With DFT-HSE06, we obtain for HfTiNS (R3m, no. 160) a volume of 13.1 Å³ per atom.

With DFT-HSE06, we obtain for GeSiC (Imm2) (-3% uniaxial strain along [100]) a volume of 13.9 Å³ per atom.

Calculations on Mg2Sc3AlO8 (R-3m, no. 166) with DFT-PBEsol yield a volume of 11.3 Å³ per atom.

With vdW-DF2, we obtain for NOClF4 (I4cm, no. 108) (at 1.5 GPa) a volume of 13.9 Å³ per atom.

With SOGGA, we obtain for CdAu2Ag6Zn3 (C2/m) a volume of 16.0 Å³ per atom.

With MACE-MPA-0 (machine-learned potential), we obtain for NiAs-type niobium monosulfide a volume of 15.7 Å³ per atom. Experiment gives NbS (P63/mmc) a volume of 15.42 Å³/atom (diffraction).

Calculations on AgAlSnTeS3 (P1, no. 1) with DFT-r2SCAN yield a volume of 26.7 Å³ per atom.

With rev-vdW-DF2, we obtain for Sn2Ge3SeTe4 (R3m) (-1.6% biaxial strain in the (11-20) plane) a volume of 29.0 Å³ per atom.

With vdW-DF-cx, we obtain for NiSe2 (P-3m1) (-2.4% biaxial strain in the (0001) plane) a volume of 17.9 Å³ per atom. Experiment gives unstrained NiSe2 (Pa-3) a volume of 17.67 Å³/atom (diffraction).

Calculations on FrNbN2 (Fd-3m, no. 227) with LDA+SOC yield a volume of 21.4 Å³ per atom.

Calculations on VMnAl2 (F-43m, no. 216) with rSCAN yield a volume of 12.6 Å³ per atom.

Calculations on FeRhCoSi (F-43m, no. 216) (+1% uniaxial strain along [001]) with DFT-PBEsol yield a volume of 11.7 Å³ per atom.

With DFT (LDA), we obtain for AlLa2Y (P4/mmm, no. 123) a volume of 28.6 Å³ per atom.

With r²SCAN+SOC, we obtain for Ta4VN5 (P-6m2, no. 187) a volume of 10.4 Å³ per atom.

Calculations on RhCu2Ga (P4/mmm, no. 123) (+3% uniaxial strain along [110]) with DFT-PBEsol yield a volume of 12.7 Å³ per atom.

Calculations on LaYCo (Immm, no. 71) (at 8 GPa) with DFT (LDA) yield a volume of 21.2 Å³ per atom.